PET-OMat-S (machine-learned potential) run on CoCu (R-3m) finished: lowest optical phonon at the zone centre (negative if imaginary) = 126.7 cm⁻¹
r²SCAN run on ScAlO3 (Cm), -1.6% uniaxial strain along [100] finished: lattice constant a = 11.55 Å, lattice constant b = 3.035 Å, lattice constant c = 6.349 Å, density = 3.733 g/cm³, mean distance to the nearest neighbour = 1.886 Å, shortest distance from Al to its first shell of neighbours = 1.780 Å; vs lab value: unstrained ScAlO3 (perovskite, Pnma): density = 4.28 g/cm³
PBE run on VSeTe, sheet, both in-plane lattice constants changed by +0.5% finished: largest spin moment on one atom = 1.073 μB, energy relative to the unstrained cell = 0.436 meV/atom, mean in-plane stress, positive in tension = 0.456 N/m
MACE-MPA-0 (machine-learned potential) run on Sc2InGaO6 (R3), R3 site ordering, fraction of unlike pairs = 23% finished: formation energy = -2.7 eV/atom
PBE run on VNF (Cmmm), on the lattice of NbNF finished: net magnetic moment = 0.3 μB/atom
PBE+D3(BJ) run on orthorhombic SiS2 (Ibam), +0.8% biaxial strain in the (001) plane finished: hole mass (harmonic mean over directions) = 1.591 m_e, energy relative to the unstrained cell = 0.241 meV/atom, mean in-plane stress, positive in tension = 0.196 GPa
PBE run on RuRhAgAl (F-43m) finished: bulk modulus = 181 GPa
LDA run on Hf2ZrTi2N5 (R3m), -0.75% biaxial strain in the (0001) plane finished: volume = 10 Å³/atom
PBE run on Zr2V2WRe (C2/m) finished: formation energy = -0.2 eV/atom
RPBE run on NbWS2Se2 (P-6m2), +2% biaxial strain in the (0001) plane finished: density of states within about 0.2 eV of the Fermi level = 0.519 states/eV per atom
WC run on cubic monostrontium ruthenate (Pm-3m) finished: density of states within about 0.2 eV of the Fermi level = 0.554 states/eV per atom, spin polarisation near the Fermi level = 6.07 %, largest spin moment on one atom = 1.007 μB; vs lab value: SrRuO3 (Pnma): ordered moment = 1.4 μB (for Ru, neutron powder diffraction)
rSCAN run on Th2FeS5 (C2/c), spins alternating (001) planes finished: largest spin moment on one atom = 3.337 μB